Computed values

formula & symmetry & system & functional & remark & lowest direct QP gap from one-shot GW starting from r2SCAN [eV] & direct QP gap minus fundamental QP gap (G_0W_0 from r2SCAN) [eV] & lab value \\
\hline
sodium tin oxide Na$_{4}$SnO$_{4}$ & P-1 & - & G₀W₀@r2SCAN & - & 4.91 & 0.00 & - \\
Cs$_{6}$Rb$_{2}$HfSnO$_{8}$ & P2$_{1}$ & start: r²SCAN & G₀W₀@r2SCAN & - & 4.91 & 0.06 & - \\
Bi(IO$_{3}$)(SO$_{4}$) & P2$_{1}$/c & start: r²SCAN & G₀W₀@r2SCAN & - & 5.29 & 0.03 & - \\
molybdenum oxide MoO$_{3}$ & P31c & start: r²SCAN & G₀W₀@r2SCAN & - & 4.35 & 0.20 & MoO3 (orthorhombic alpha-MoO3, Pnma): smallest direct gap 3.2 eV (nanostructure, diffuse reflectance spectroscopy) \\
LiSi2As3 & Cmc21 & start: r²SCAN & G₀W₀@r2SCAN & - & 2.26 & 0.32 & - \\
ZnGa$_{2}$GeAs$_{4}$ & I-42m & start: r²SCAN & G₀W₀@r2SCAN & - & 1.20 & 0.00 & - \\
chalcopyrite GaAlAs2 & I-42d & start: r²SCAN & G₀W₀@r2SCAN & - & 2.29 & 0.00 & - \\
bismuth scandium oxide BiScO$_{4}$ & Cmmm & start: r²SCAN & G₀W₀@r2SCAN & - & 1.93 & 0.00 & - \\
tetragonal Zn$_{3}$P$_{2}$ & - & start: r²SCAN & G₀W₀@r2SCAN & - & 1.21 & 0.00 & band gap 1.5 eV (300 K, direct) \\
cadmium beryllium telluride CdBe$_{3}$Te$_{4}$ & I-42m & start: r²SCAN & G₀W₀@r2SCAN & - & 3.26 & 0.04 & - \\
LiSr$_{6}$Al$_{6}$SbO$_{18}$ & R-3 & start: r²SCAN & G₀W₀@r2SCAN & - & 6.75 & 0.12 & - \\
rubidium tin oxide Rb$_{4}$SnO$_{4}$ & P-1 & start: r²SCAN & G₀W₀@r2SCAN & - & 4.82 & 0.09 & - \\
cubic GaP & - & start: r²SCAN & G₀W₀@r2SCAN & - & 2.92 & 0.50 & smallest direct gap 2.78 eV (E0 end point of the alloy series) \\
Nd2Sn2O7 & Fd-3m & - & G₀W₀@r2SCAN & 4f levels left out & 4.99 & 0.00 & band gap 3.5 eV (pyrochlore) \\
mercury cadmium selenide HgCd$_{3}$Se$_{4}$ & P-43m & start: r²SCAN & G₀W₀@r2SCAN & - & 1.13 & 0.00 & - \\
BeSiS$_{3}$ & Pmna & - & G₀W₀@r2SCAN & - & 4.72 & 0.77 & - \\
SiP & I4/m & - & G₀W₀@r2SCAN & - & 1.98 & 0.23 & SiP (Cmc21): band gap 1.71 eV \\
GaN & Fm-3c & start: r²SCAN & G₀W₀@r2SCAN & - & 3.84 & 0.17 & GaN (wurtzite, P63mc): band gap 3.3 eV \\
Dy$_{4}$Mg$_{2}$HfZrO$_{12}$ & P-1 & start: r²SCAN & G₀W₀@r2SCAN & 4f levels left out & 7.25 & 0.25 & - \\
K$_{2}$Ge$_{2}$TaNbO$_{10}$ & Pc & - & G₀W₀@r2SCAN & - & 5.94 & 0.00 & - \\
LiSiC$_{2}$ & I-4m2 & - & G₀W₀@r2SCAN & - & 3.31 & 0.00 & - \\
cadmium scandium oxide CdSc$_{2}$O$_{4}$ & Fd-3m & start: r²SCAN & G₀W₀@r2SCAN & - & 4.94 & 0.00 & - \\
Be$_{2}$B$_{2}$O$_{5}$ & P2$_{1}$ & start: r²SCAN & G₀W₀@r2SCAN & - & 12.01 & 0.42 & - \\
scandium platinum bismuth antimonide Sc$_{2}$Pt$_{2}$BiSb & F-43m & start: r²SCAN & G₀W₀@r2SCAN & - & 0.19 & 0.00 & - \\